| Formula | Symmetry | System | Theory | Remark | Highest phonon wavenumber at q = 0 (without LO–TO splitting) [1/cm] | experiment |
|---|---|---|---|---|---|---|
| Al2Ga2As3Sb | Pm | using the Ga2Al2P3Sb cell parameters | DFT-PBEsol | without LO-TO splitting | 398 | - |
| zincblende ZnS | - | at 3 GPa | DFT-PBE | without LO-TO splitting | 281 | ZnS (F-43m) at ambient pressure: highest zone-centre phonon = 276.9 cm⁻¹ (inelastic neutron scattering at room temperature) |
| tungsten molybdenum selenide WMoSe4 | - | 2D sheet, biaxially strained in plane by +4% | DFT-PBE | without LO-TO splitting | 317 | - |
| GeSc2Te4 | I-4m2 | - | SevenNet-0 (machine-learned potential) | without LO-TO splitting | 175 | - |